Simulation summary

Crystal & Space group & Case & Method & Remark & Result & expt. \\
\hline
Mg$_{4}$KSb$_{3}$ & P4/mmm & - & hybrid DFT (HSE06) & - & formation energy -0.57 eV/atom & - \\
AlZnNi & P4$_{2}$/mmc & - & DFT (r2SCAN) & - & density of states within about 0.2 eV of the Fermi level 0.353 states/eV per atom; Drude plasma energy (mean over directions) 6.426 eV; Drude plasma energy (in the basal plane) 6.954 eV; Drude plasma energy (along c) 5.210 eV; resistivity times mean free path, ρλ (mean over directions) 10.30 10⁻¹⁶ Ω m²; resistivity times mean free path, ρλ (in the basal plane) 9.206 10⁻¹⁶ Ω m² & - \\
Ag$_{2}$MgSiSe$_{4}$ & I-4 & - & PET-OMat-S (machine-learned potential) & - & bulk modulus 48 GPa & - \\
La$_{2}$SeF$_{2}$Cl$_{2}$ & R-3m & -1.2% uniaxial strain along [1-100] & HSE06+D3(BJ) & - & volume 21.7 Å³/atom & - \\
TaB & Cmcm & - & r2SCAN-L & - & volume 11.3 Å³/atom & volume = 11.21 Å³/atom (diffraction) \\
MoReSSe$_{3}$ & P3m1 & - & optB88-vdW & doubtful: it includes the strain energy of another functional's geometry & formation energy -0.45 eV/atom & - \\
GaAlSrB$_{2}$O$_{7}$ & R3 & +3% biaxial strain in the (0001) plane, other dimensions held & DFT (PBEsol) & - & calculated smallest direct gap 4.131 eV & - \\
MgCs$_{2}$H$_{4}$ & I4/mmm & - & SevenNet-l3i5+D3(BJ) (machine-learned potential) & - & lowest optical phonon at the zone centre (negative if imaginary) -236.2 cm⁻¹ & - \\
Zn$_{2}$MgF$_{6}$ & P-31m & - & mTASK & - & calculated smallest direct gap 7.747 eV & - \\
Na2Be2PAs & P-6m2 & - & DFT (LDA) & - & hole mass (harmonic mean over directions) 0.351 m_e & - \\
aluminum monoxycarbide (Al$_{2}$CO) & R-3m & +0.75% biaxial strain in the (10-10) plane & DFT (r2SCAN) & - & lattice constant a 3.058 Å; lattice constant c 29.43 Å; density 3.408 g/cm³; mean distance to the nearest neighbour 1.953 Å; shortest distance from Al to its first shell of neighbours 1.900 Å; longest distance from Al to its first shell of neighbours 2.205 Å & unstrained Al2CO (wurtzite type, P63mc): density = 3.09 g/cm³ (X-ray density, x-ray diffraction) \\
Sn$_{3}$Bi$_{2}$Sb$_{6}$ & R3m & - & vdW-DF2 & - & density of states within about 0.4 eV of the Fermi level 0.455 states/eV per atom & - \\
InAuZr & F-43m & - & MN12-SX & - & calculated smallest direct gap 1.099 eV & - \\
HfNb2C2 & C2/m & - & hybrid DFT (HSE06) & - & density of states within about 0.4 eV of the Fermi level 0.249 states/eV per atom & - \\
LuScCu2O4 & P-3m1 & - & DFT (r2SCAN) & - & density 6.273 g/cm³; mean distance to the nearest neighbour 1.906 Å; lattice constant a 3.324 Å; lattice constant c 11.37 Å; mean distance from the Lu site to its 6 nearest neighbours 2.202 Å & - \\
Al3As2Sb & P3m1 & - & DFT (r2SCAN) & - & lowest optical phonon at the zone centre (negative if imaginary) 57.47 cm⁻¹; mean lattice thermal conductivity at 300 K 47.42 W/(m K); lattice thermal conductivity across the c axis at 300 K 53.62 W/(m K); lattice thermal conductivity along the c axis at 300 K 35.03 W/(m K); mean lattice thermal conductivity at 300 K with a single isotope of each element 48.30 W/(m K) & - \\